formula, symmetry, case, functional, remark, result, experimental value
Cu3Sr2O4Cl2, "I4/mmm, #139", -, DFT (r2SCAN), -, DOS near EF (about ±0.4 eV) 0.165 states/eV per atom; electron spin polarization in an energy window around EF 11.38 %; highest spin moment of any atom 0.657 μB, "ordered moment 0.8 μB (single crystal, for Cu, 10 K, neutron diffraction)"
AgNa4F3Br2, "Immm, #71", -, PET-MAD-S 1.6+D3(BJ) (machine-learned potential), without LO-TO splitting, highest Γ-point phonon frequency 304 cm^-1, -
ThGe2, "I41/amd, #141", -1.5% biaxial strain in the (001) plane, SevenNet-0 (machine-learned potential), -, strain energy 3.649 meV atom⁻¹; average in-plane stress (σxx + σyy)/2 (tensile > 0) -1.740 GPa, -
TiMoS3Se, P3m1, "+1.5% biaxial strain in the (0001) plane, other dimensions held", rev-vdW-DF2, -, mean NN distance 2.455 Å; d_min(Mo–first shell) 2.433 Å; longest center-to-vertex distance in the Mo coordination polyhedron 2.554 Å, -
TiSr2GeO6, "Fm-3m, #225", -, MACE-MPA-0 (machine-learned potential), -, bulk modulus B 168 GPa, -
rutile TiO2, "P42/mnm, #136", -1.5% biaxial strain in the (001) plane, GFN1-xTB (tight binding), -, lowest optical-branch frequency at the BZ center (negative for an imaginary mode) -181.1 cm^-1, -
GeSi2N4, "P21/m, #11", +0.5% biaxial strain in the (010) plane, PET-OMat-S (machine-learned potential), -, V/N 11.4 Å³ per atom, -
Mo2SSe3, "P3m1, #156", -, rev-vdW-DF2, -, V/N 20.3 Å³ per atom, -
Fe2ScY4Mg, "R-3m, #166", on the lattice of MgY4ScOs2, DFT (LDA), -, DOS near EF (about ±0.2 eV) 1.293 states/eV per atom; electron spin polarization in an energy window around EF -31.01 %; highest spin moment of any atom 1.104 μB, -
AlScYLaO6, "R3, #146", +2.4% biaxial strain in the (10-10) plane, DFT-PBE, -, V/N 12.4 Å³ per atom, -
Fe3SbO7, "R3m, #160", -, DFT-PBEsol, -, net magnetic moment μ 1.34 μB per atom, -
Li6CS, "P-6m2, #187", -, SevenNet-l3i5 (machine-learned potential), without LO-TO splitting, highest Γ-point phonon frequency 612 cm^-1, -
NbTaP2, "Imm2, #44", -, revPBE, doubtful: it includes the strain energy of another functional's geometry, formation energy per atom -0.96 eV/atom, -
Ga3P2As, "P3m1, #156", -, DFT-PBEsol, -, orientationally averaged effective hole mass (harmonic average) 0.163 m₀, -
VSe2, -, two-dimensional (2D) nanosheet, DFT-PBEsol, without LO-TO splitting, highest Γ-point phonon frequency 365 cm^-1, -
TiS2, "P-3m1, #164", +1.5% biaxial strain in the (0001) plane, DFT (LDA), without LO-TO splitting, highest Γ-point phonon frequency 372 cm^-1, -
Na3OCl, "Pm-3m, #221", -2% biaxial strain in the (001) plane, DFT-PBE, -, ⟨ε∞⟩ 2.881; direction-averaged n(0) 1.697; birefringence (ne − no) 0.006, -
Al2SeS, -, "two-dimensional (2D) nanosheet, on the lattice of Ga2SeS", DFT (r2SCAN), -, ionisation energy 6.15 eV, -
V2PtNiSi2, R3m, -, DFT-PBEsol, -, theoretical density 7.800 g/cm³; mean NN distance 2.358 Å; length of lattice vector a 3.958 Å; cell parameter along the c axis 19.39 Å; ⟨d⟩ from the Pt site to its 8 NNs 2.479 Å, -
TiHfSr2O6, "P4/mmm, #123", -, AM05, -, V/N 12.9 Å³ per atom, -
InSc7N8, "P2/m, #10", +1.5% biaxial strain in the (001) plane, DFT-PBE, -, me* 0.27 m₀, -
LaMg7, "P4/mmm, #123", -2% biaxial strain in the (001) plane, SevenNet-l3i5 (machine-learned potential), -, V/N 25.4 Å³ per atom, -
HfMg2SiO6, "R3, #146", -, DFT-PBE, -, me* 0.48 m₀, -
WSe3, "P6/mmm, #191", -, DFT-PBEsol, -, V/N 31.8 Å³ per atom, -
BiSbS3, -, two-dimensional (2D) nanosheet, DFT-PBE, doubtful, electron affinity χ 5.27 eV, -
RuNb3CN2, "I4mm, #107", at 6 GPa, DFT-PBE, -, V/N 11.6 Å³ per atom, -
AlPtRhFe, "Pmmm, #47", at 1.5 GPa, optB88-vdW, -, net magnetic moment μ 0.95 μB per atom, -
CaH2O2, -, two-dimensional (2D) nanosheet, hybrid DFT (HSE06), -, ionisation energy 6.09 eV, -
CdSe, "P63/mmc, #194", -, PET-OMat-S (machine-learned potential), -, G_VRH 8.68 GPa; E_Hill 24.86 GPa; relative energy vs. the sphalerite-type polymorph 178.2 meV atom⁻¹, "CdSe (P63mc): shear modulus 15.3 GPa, Young's modulus 42.17 GPa (polycrystal, 295 K, from pulse-echo speeds of sound)"
monoclinic WZnO4, -, +3% shear strain between [100] and [010], HSE06@PBE, -, calculated bandgap energy 4.67 eV, -
Ga2InSc3N6, "P3m1, #156", -2.4% biaxial strain in the (0001) plane, DFT (r2SCAN), -, V/N 10.5 Å³ per atom, -
MgCdSiGeO6, R3, -, revPBE, -, calculated bandgap energy 2.84 eV, -